compound, symmetry, system, functional, remark, result, observed
SnW2S3Se3, -, sheet, GGA-PBE, -, density of states within about 0.2 eV of the Fermi level 0.518 states/eV per atom, -
C15 CaPd2, Fd-3m, at 1.5 GPa, r²SCAN, -, density of states within about 0.2 eV of the Fermi level 0.510 states/eV per atom, -
CdMn4P4S, I4/mmm, -, GGA-PBEsol, -, density of states within about 0.2 eV of the Fermi level 0.643 states/eV per atom; spin polarisation near the Fermi level -39.49 %; largest spin moment on one atom 2.965 μB, -
TaNb2N3, P-6m2, +1.5% biaxial strain in the (0001) plane, LDA, -, "density of states within about 0.2 eV of the Fermi level 0.112 states/eV per atom; energy relative to the unstrained cell 11.68 meV/atom; mean in-plane stress, positive in tension 11.65 GPa", -
TaMoO4, -, "sheet, -1.5% biaxial strain in its plane", r²SCAN, -, density of states within about 0.2 eV of the Fermi level 0.303 states/eV per atom, -
Ir, -, at 15 GPa, rSCAN, -, density of states within about 0.2 eV of the Fermi level 0.842 states/eV per atom; mean Fermi velocity 8.499 10⁵ m/s, -
W4BSe, I-4m2, -, GGA-PBE, -, density of states within about 0.2 eV of the Fermi level 0.794 states/eV per atom, -
Ge2SbGaTe5, P3m1, -2.4% biaxial strain in the (0001) plane, rev-vdW-DF2, -, "density of states within about 0.2 eV of the Fermi level 0.349 states/eV per atom; energy relative to the unstrained cell 7.627 meV/atom; mean in-plane stress, positive in tension -1.840 GPa", -
AlRuO3, Pm-3m, -, GGA-PBEsol, "not the ground state; doubtful: the run may have ended in a false, metastable or unconverged electronic or spin state", density of states within about 0.2 eV of the Fermi level 0.911 states/eV per atom; largest spin moment on one atom 0.000 μB, -
PbZn2Ge2, I4/mmm, -, r2SCAN+rVV10, -, density of states within about 0.2 eV of the Fermi level 0.265 states/eV per atom, -
cubic BaRuO3, -, -, optB88-vdW, -, density of states within about 0.2 eV of the Fermi level 0.659 states/eV per atom; spin polarisation near the Fermi level 1.21 %; largest spin moment on one atom 0.865 μB, -
TaWSSe3, P3m1, -, r²SCAN, -, density of states within about 0.2 eV of the Fermi level 0.426 states/eV per atom, -
Th2Pd, I4/mcm, -, LDA, -, density of states within about 0.2 eV of the Fermi level 1.128 states/eV per atom, -
Sc2PbSnO6, P4/mmm, -, GGA-PBEsol, doubtful: two programs disagree under PBEsol, density of states within about 0.2 eV of the Fermi level 0.867 states/eV per atom, -
Ba2MnFeO6, P4/mmm, +3% biaxial strain in the (001) plane, LDA, -, density of states within about 0.2 eV of the Fermi level 0.415 states/eV per atom; spin polarisation near the Fermi level 52.16 %; largest spin moment on one atom 2.741 μB, -
Ir2PtNiSi4, Pm, -2.4% biaxial strain in the (100) plane, BLYP, -, density of states within about 0.2 eV of the Fermi level 0.278 states/eV per atom, -
ThNi2P2, P4/nmm, +0.75% biaxial strain in the (100) plane, GGA-PBEsol, -, "density of states within about 0.2 eV of the Fermi level 0.452 states/eV per atom; energy relative to the unstrained cell 1.307 meV/atom; mean in-plane stress, positive in tension 1.908 GPa", -
Ni2Ge, P63/mmc, -, GGA-PBEsol, -, density of states within about 0.2 eV of the Fermi level 0.608 states/eV per atom, -
ordered Sn0.5Ge0.5, I-4m2, +0.5% biaxial strain in the (110) plane, LDA, -, "density of states within about 0.2 eV of the Fermi level 0.415 states/eV per atom; mean Fermi velocity 12.87 10⁵ m/s; energy relative to the unstrained cell 0.535 meV/atom; mean in-plane stress, positive in tension 0.681 GPa", -
hcp Co, P63/mmc, "+2% uniaxial strain along [0001], other dimensions held", GGA-PBEsol, -, "density of states within about 0.2 eV of the Fermi level 0.886 states/eV per atom; mean Fermi velocity 3.690 10⁵ m/s; spin polarisation near the Fermi level -64.64 %; largest spin moment on one atom 1.596 μB; energy relative to the unstrained cell 5.497 meV/atom; uniaxial stress, positive in tension 8.539 GPa", "unstrained Co (P63/mmc): ordered moment = 1.71 μB (powder, for Co)"
ordered In0.25Ga0.75P0.5Sb0.5, Pm, -, r2SCAN+D3(BJ), -, density of states within about 0.2 eV of the Fermi level 0.030 states/eV per atom, -
ordered TiS1.5Se0.5, P3m1, -0.8% biaxial strain in the (0001) plane, PBE+D3(BJ), -, "density of states within about 0.2 eV of the Fermi level 0.253 states/eV per atom; energy relative to the unstrained cell 1.280 meV/atom; mean in-plane stress, positive in tension -1.210 GPa", -
Zr2W3N5, R-3m, -, GGA-PBE, -, density of states within about 0.2 eV of the Fermi level 0.520 states/eV per atom, -
Pt, -, -, GGA-PBE, -, density of states within about 0.2 eV of the Fermi level 1.883 states/eV per atom; mean Fermi velocity 4.055 10⁵ m/s; shear modulus (Hill average) 56.36 GPa; Young's modulus (Hill average) 157.3 GPa; elastic constant C11 310.7 GPa; elastic constant C12 221.3 GPa, "shear modulus = 61 GPa (fcc, commercial purity), Young's modulus = 173 GPa (293 K, 99.9% Pt), C11 = 346.7 GPa (fcc, 298 K), C12 = 251 GPa (cubic, single crystal, 298 K)"